Calculated properties

Within PET-MAD-S 1.6 (machine-learned potential), monoclinic Ga6SbPS4 (C2/m, monoclinic) (remark: without LO-TO splitting) is found to have a top zone-centre optical mode of 260 cm^-1.
Within GGA-PBE, Ta4NbC5 (R-3m) (-2% uniaxial strain along [0001]) is found to have a ⟨ε⊥⟩ of 0.555 %.
trigonal InScN2 (P3m1, trigonal) (P3m1-type order, 38% pairs of dissimilar atoms) was studied in PBE0 (remark: doubtful: it includes the strain energy of another functional's geometry), where its ΔE relative to the P3m1 ordered structure (25% unlike pairs) equals 2.825 meV atom⁻¹.
Within PET-OMAD-S (machine-learned potential), Y6InAlN8 (P-42m) is found to have a wavenumber of the lowest-lying optical phonon at the Brillouin zone centre (negative if imaginary) of 90.91 cm^-1.
tetragonal CrNbN2 (P4/mmm, tetragonal) (uniaxial strain ∥ [001]: -0.8%) was studied in MACE-MPA-0 (machine-learned potential), where its volume per atom equals 10.0 Å³ per atom.
monoclinic ZnIn2Se2Te2 (C2, monoclinic) was studied in SevenNet-l3i5 (machine-learned potential), where its wavenumber of the lowest-lying optical phonon at the Brillouin zone centre (negative if imaginary) equals 51.76 cm^-1.
Within AM05, rhombohedral AlAg (R-3m, rhombohedral) is found to have a volume per atom of 16.2 Å³ per atom.
NiTeO4 (P21/c) was studied in PBE+U, where its lattice parameter along the a axis equals 5.621 angstrom, its length of lattice vector b equals 4.720 angstrom, its c-axis lattice parameter equals 5.644 angstrom and its β (conventional cell) equals 113.6 deg. Measurements on it find a = 5.547 Å (powder X-ray diffraction, on the paper's own axes).
Within r²SCAN, In2GaAlP4 (R3m) (remark: doubtful: it includes the strain energy of another functional's geometry) is found to have a formation energy per atom of -0.47 eV/atom.
trigonal TaMo2N3 (P-3m1, trigonal) (pressure: 6 GPa) was studied in r²SCAN, where its volume per atom equals 10.2 Å³ per atom.
Within r²SCAN, hexagonal HfMoSe4 (P-6m2, hexagonal) (pressure: 6 GPa) is found to have a DOS at the Fermi level of 0.190 states/eV per atom.
orthorhombic GdNi5As3 (Cmcm, orthorhombic) was studied in PBE+U, where its lattice parameter along the a axis equals 3.702 angstrom, its length of lattice vector b equals 12.17 angstrom and its c-axis lattice parameter equals 11.76 angstrom.
monoclinic Cu4In3ScO8 (C2/m, monoclinic) (at the lattice parameters of Cu4In3AlO8) was studied in GGA-PBEsol, where its average nearest-neighbor distance equals 1.885 angstrom and its mean distance d_avg of the 6 nearest atoms from the Sc site equals 2.093 angstrom.
trigonal WMoB4 (P-3m1, trigonal) (P-3m1-type order, 0% pairs of dissimilar atoms) was studied in LDA, where its average DOS within approximately ±0.4 eV of the Fermi level equals 0.289 states/eV per atom.
Within CHGNet 0.3.0 (machine-learned potential), tetragonal Sr2HfTiO6 (I4/m, tetragonal) ((001)-plane biaxial strain: -1%) is found to have a volume per atom of 12.9 Å³ per atom.
monoclinic HfSnS2Se2 (Pm, monoclinic) was studied in PBE+D3(BJ), where its distance from selenium to the closest atom in its first coordination shell equals 2.682 angstrom and its longest center-to-vertex distance in the Se coordination polyhedron equals 2.729 angstrom.